First-principles data

formula & space group & system & functional & remark & result & expt. \\
\hline
rhombohedral F6FeSn & R-3 & - & r2SCAN meta-GGA & - & largest atomic magnetic moment 3.45 Bohr magnetons; magnetisation μ_0M 0.00 T & - \\
rhombohedral CoI6Tc & R3 & - & r2SCAN+U+rVV10 & the magnetic order is undecided & magnetization M 0.00 μB per atom & - \\
beta-mercury sulfide & F-43m & (211) surface & GGA-PBE & - & surface energy 0.17 J/m^2 & - \\
Ba3CeS7 & Imm2 & - & HSE06 hybrid DFT & - & computed band gap 2.07 eV & - \\
orthorhombic Al6ScTi2Zn & Cmmm & - & r2SCAN meta-GGA & - & atomic volume 16.1 Å3/atom & - \\
LiLuPtSn & F-43m & - & GGA-PBE & - & atomic volume 18.4 Å3/atom & - \\
cubic Ba2O6ReTi & Fm-3m & transition: Néel & r2SCAN fit to orders & - & mean-field T_N from exchange constants fitted to magnetic orderings 380 K; Curie-Weiss temperature from energy mapping -1098 K; magnon bandwidth W from a fit to the energies of magnetic configurations 99 meV & - \\
tetragonal GdMg2Tl5 & P4/mmm & - & r2SCAN meta-GGA & - & ρ_calc 9.60 g/cm^3; cohesive energy (E_coh) 2.31 eV atom⁻¹; total density of states (TDOS) at E_F 0.46 per eV per atom & - \\
Eu3AsCl3 & Pm-3m & - & r2SCAN+rVV10 & - & shear modulus 26.1 GPa; Young's modulus 64 GPa & - \\
Bi8Te9 & R-3m & - & GGA-PBE & - & atomic volume 36.4 Å3/atom & volume 34.02 Å³/atom (diffraction) \\
V2BO4 & Fd-3m & - & r2SCAN+U & - & magnetization M 0.00 μB per atom & - \\
monoclinic BIrS3 & C2/c & - & r2SCAN meta-GGA & - & computed band gap 0.60 eV & - \\
tetragonal gadolinium oxytelluride & I4/mmm & - & r2SCAN+rVV10 & - & computed band gap 1.77 eV & - \\
Mn11SiO24 & P2 & compare: mixture & DFT-LDA & - & DFT-LDA bandgap E_g 0.27 eV & - \\
trigonal calcium magnesium nitride & P-3m1 & - & r2SCAN+rVV10 & - & formation energy per atom -1.03 eV atom⁻¹ & - \\
rhombohedral samarium orthoferrite & R3c & - & HSE06 hybrid DFT & 4f moments left out & magnetization M 0.00 μB per atom & SmFeO3 (orthoferrite, Pnma): saturation moment per atom 0.0082 μB (in a saturating field, weak ferromagnetic moment of canted antiferromagnet) \\